DFT results

## hcp zinc (P63/mmc, #194), uniaxial strain ∥ [0001]: -1%
GGA-PBEsol results
V/N: 14 Å^3/atom
experiment: unstrained Zn (P63/mmc): volume = 15.21 Å³/atom (diffraction)

## Fe7Mo (Im-3m, #229)
DFT-LDA results
net spin moment: 1.7 Bohr magnetons per atom

## Al2PAs (R3m, #160), under biaxial strain of +1% in the (0001) plane
GGA-PBEsol results
V/N: 22 Å^3/atom

## ScBiFe2O6 (R3)
MACE-MPA-0 (machine-learned potential) results
remark: not the ground state
elastic stiffness c44: 51.08 GPa
polycrystalline Poisson's ratio ν (Hill average): 0.319
longitudinal sound speed in the polycrystalline material: 5.713 km/s
isotropic aggregate VS: 2.946 km/s
θD from elastic constants: 425.9 K

## Nb3W4 (Cm, #8), under +1.5% shear between [010] and [001]
optB88-vdW results
remark: doubtful: the differences between the cells may be largely numerical noise or rounding
density of electronic states g(E) within roughly 0.2 eV on either side of the Fermi level: 0.528 states/eV per atom

## Fe2Co2PtNi (P4mm, #99), under biaxial strain of +1.2% in the (001) plane
GGA-PBE results
density of electronic states g(E) within roughly 0.2 eV on either side of the Fermi level: 0.699 states/eV per atom
spin polarisation near the Fermi level: -58.41 %
largest atomic spin magnetic moment: 2.813 Bohr magnetons
strain energy: 1.611 meV/atom
average in-plane stress (σxx + σyy)/2 (tensile > 0): 1.879 GPa

## lithium bismuthate (R-3c, #167), at the lattice parameters of LiNbO3
GGA-PBE results
calculated VBM–CBM gap: 1.1 eV
experiment: unstrained LiBiO3 (Pccn): optical gap = 1.7 eV (diffuse reflectance)

## anatase TiO2 (I41/amd)
HSE03 results
calculated VBM–CBM gap: 3.3 eV
experiment: band gap = 3.2 eV (anatase)